[HSE06@PBE] stishovite (O2Si) in #136, (001) face, 8.1 Å thick film: calculated minimum direct energy gap = 4.401 eV; vs experiment: bulk O2Si (P42/mnm): optical gap = 8.75 eV (single crystal, 290 K, optical absorption threshold)
[r2SCAN] Bi3Pd6SbSe4 in #8: D(E) averaged from about 0.4 eV below to about 0.4 eV above EF = 0.313 states/eV per atom
[PBE+D3(BJ)] (111)-oriented L12 Al3Li surface, 20.9 Å thick film: D(E) averaged from about 0.2 eV below to about 0.2 eV above EF = 0.393 states/eV per atom
[PBEsol+U] CaCrO4 in I41/amd (remark: doubtful): hole effective mass mh* harmonically averaged over directions = 4.591 m_e
[PET-OMat-S (machine-learned potential)] hexagonal SeZn, neutral selenium vacancy (VSe), Se-rich limit, 36-atom supercell: energy of formation = 3.40 eV
[PBE+rVV10L] Hf3S4Se2 in P-3m1, neutral Cu interstitial, 36-atom cell, from the pure elements (remark: doubtful: it includes the strain energy of another functional's geometry): energy of formation = 0.41 eV
[PBEsol] CGeSi2 in #156, neutral germanium vacancy (VGe) (site 1 of 2), 32-atom supercell: avg. 1NN radial relaxation around the defect (+ outward, − inward) = -0.492 Å, max. displacement of host atoms = 0.561 Å
[r2SCAN] (11-20)-oriented CdMg2O4Zn surface in #156, 6.6 Å thick film: IP = 5.86 eV